Computed values

rVV10 gives BGa3P4 (R3m, no. 160) (+1% [0001] uniaxial strain) a theoretical band gap of 0.66 eV. HSE06+D3 predicts that AsBaIZn (R-3m, no. 166) has a theoretical smallest direct gap of 1.043 eV. MS2 predicts that AgIr2Ru (P3m1, no. 156) (remark: doubtful: it includes the strain energy of another functional's geometry) has a formation energy of 0.24 eV per atom. hybrid DFT (HSE06) gives AlCrNiTi (F-43m, no. 216) (-1.2% [001] uniaxial strain) a largest spin moment on one atom of 3.759 μB, an energy relative to the unstrained cell of 0.655 meV/atom and a uniaxial stress, positive in tension of -1.265 GPa. BEEF-vdW predicts that CdO3Sn (R3c, no. 161) has a volume of 13.1 Å³ per atom. hybrid DFT (HSE06) gives CaLa3 (P-6m2, no. 187) (keeping the CaY3 lattice) a density of states within about 0.2 eV of the Fermi level of 1.259 states/eV per atom. HSE06+D3(BJ) predicts that CoFeS2 (P-4m2, no. 115) has a density of states within about 0.4 eV of the Fermi level of 0.260 states/eV per atom, a highest zone-centre vibration of the computed cell of 455.4 cm⁻¹ and an energy of mixing from FeS and CoS in the P4/nmm structure of -18.29 meV/atom. hybrid DFT (HSE06) gives Ba2BrH3 (P-3m1, no. 164) (keeping the Ba2H3I lattice) a theoretical band gap of 3.09 eV. DFT-PBEsol gives Cu4Te4Zr (I-42m, no. 121) an elastic Debye temperature of 243.8 K. DFT (r2SCAN) gives Ag4Al3InSc4 (Imm2, no. 44) a density of states within about 0.4 eV of the Fermi level of 0.629 states/eV per atom, a highest zone-centre vibration of the computed cell of 311.7 cm⁻¹ and an energy of mixing from ScAgIn and ScAgAl in the P-6m2 structure of 3.300 meV/atom. PBEsol+SOC gives AcRhH6 (R-3m) (-2% biaxial strain in the (0001) plane) a volume of 9.4 Å³ per atom. hybrid DFT (HSE06) gives L12 Ir3Nb (2 GPa) a volume of 14.5 Å³ per atom. When Ir3Nb (Pm-3m) at ambient pressure is measured, the volume is 14.75 Å³/atom (diffraction). M08-HX predicts that Mg2PbSe4Sn (P2/m, no. 10) has a theoretical smallest direct gap of 3.297 eV. WC predicts that CuKS (P63/mmc, no. 194) has a volume of 21.1 Å³ per atom. PET-MAD-S 1.6 (machine-learned potential) gives InZr3 (I4/mmm) a lowest optical phonon at the zone centre (negative if imaginary) of 119.4 cm⁻¹. HSE12 predicts that Hg5SSeTe3 (R3m) (-1% uniaxial strain along [0001]) has a theoretical band gap of 0.00 eV. DFT-PBEsol gives Al2Se6Zn3 (R3, no. 146) a volume of 23.4 Å³ per atom. hybrid DFT (HSE06) predicts that CGe3Si4 (P3m1, no. 156) has a density of states within about 0.2 eV of the Fermi level of 0.077 states/eV per atom. DFT-PBEsol predicts that Pb2GeTe2F2 (P-4m2) (remark: without LO-TO splitting) has a highest zone-center phonon of 226 cm⁻¹. rVV10 predicts that Cu5SbTe2 (I4/mmm) has an elastic constant C33 of 53.88 GPa, an elastic constant C44 of 17.85 GPa and a Poisson's ratio (Hill average) of 0.327. DFT-PBEsol gives GeRu6Si2 (P-62m, no. 189) a lowest optical phonon at the zone centre (negative if imaginary) of 75.22 cm⁻¹, a resistivity from phonons at 300 K (in the basal plane) of 224.2 μΩ cm, a resistivity from phonons at 300 K (along c) of 87.32 μΩ cm, an electron-phonon coupling constant λ of 0.666 and an electrons' mean free path at 300 K of 2.158 nm. revTPSS predicts that AuCu I (-1.6% [001] uniaxial strain) (remark: doubtful: the k-mesh, or the interpolation on it, may be too coarse) has an energy relative to the unstrained cell of 1.625 meV/atom and a uniaxial stress, positive in tension of -1.168 GPa. HSE06+D3 gives NS (P21/c, no. 14) (3 GPa) (remark: doubtful: a label or description may not fit the structure that was computed) a theoretical smallest direct gap of 3.331 eV. hybrid DFT (HSE06) predicts that AlAs2B (P-4m2, no. 115) (+1.5% (001) biaxial strain, out-of-plane dimension fixed) has a theoretical smallest direct gap of 1.219 eV, an energy relative to the unstrained cell of 5.584 meV/atom and a mean in-plane stress, positive in tension of 3.221 GPa. DFT (r2SCAN) predicts that CdMgSSe (Pmm2, no. 25) (1.5 GPa) has a lowest optical phonon at the zone centre (negative if imaginary) of 63.79 cm⁻¹, a mean lattice thermal conductivity at 300 K of 8.986 W/(m K) and a mean lattice thermal conductivity at 300 K with a single isotope of each element of 9.315 W/(m K). DFT (r2SCAN) predicts that Ag3Ni5 (Cmmm, no. 65) (keeping the Pd5Ag3 lattice) (remark: doubtful: the run may have ended in a false, metastable or unconverged electronic or spin state) has a density of states within about 0.2 eV of the Fermi level of 1.113 states/eV per atom and a largest spin moment on one atom of 0.779 μB. PET-OMat-S (machine-learned potential) gives AlGeMn2 (I4mm, no. 107) (keeping the Mn2GaGe lattice) (remark: without LO-TO splitting) a highest zone-center phonon of 385 cm⁻¹. DSH predicts that AsO4Sc (Cmmm, no. 65) has a theoretical band gap of 3.96 eV. MACE-MPA-0 (machine-learned potential) predicts that AuIn3Sb4 (I-42m, no. 121) has a volume of 34.5 Å³ per atom. DFT-PBEsol predicts that cuprostibite (Cu2Sb) has a volume of 15.8 Å³ per atom. Experiment gives Cu2Sb (P4/nmm) a volume of 16.28 Å³/atom (diffraction). optB86b-vdW gives AlMg3Sc4 (P4/mmm, no. 123) a volume of 21.7 Å³ per atom. GW (G0W0@r²SCAN) predicts that CSi (P42/mnm, no. 136) has a theoretical smallest direct gap of 4.011 eV. In the lab, CSi (3C, F-43m) shows a smallest direct gap of 6.0 eV (298 K).